Computed values

When Li2BeF4 (Pmn21) is calculated with DD-r2SCANH, the computed energy gap is 14.38 eV.
We ran GGA-PBE on NaAlGe (P4/nmm) and found that its compression modulus is 37 GPa.
When Ta2H (R3) is calculated with r²SCAN, the mass density is 15.31 g/cm3, the decomposition energy (negative if stable) is 117 meV atom⁻¹, the crystal binding energy relative to isolated atoms is 6.15 eV atom⁻¹ and the total density of states (TDOS) at E<sub>F</sub> is 0.37 per eV per atom.
When BaBeGe<sub>2</sub>S<sub>6</sub> (P1) is calculated with r2SCANh, the computed energy gap is 3.56 eV.
When LuCrF5 (P4/m) is calculated with r2SCAN+U, the formation energy is -3.58 eV atom⁻¹.
We ran r²SCAN on Lu<sub>2</sub>HfRe<sub>5</sub>Al (C2/c) and found that its formation energy is -0.40 eV atom⁻¹.
When zinc silicate phase II is calculated with GGA-PBE, the atomic volume is 11.8 Å³/atom. When Zn2SiO4 (R-3) is measured, the volume is 12.42 Å³/atom (diffraction).
When AgCoCrF7 (Cc) is calculated with r2SCAN+rVV10, the largest atomic magnetic moment is 2.98 μB, the net magnetization is 0.00 T and the ferromagnetic stabilization energy relative to the lowest competing magnetic order is -58 meV per magnetic atom.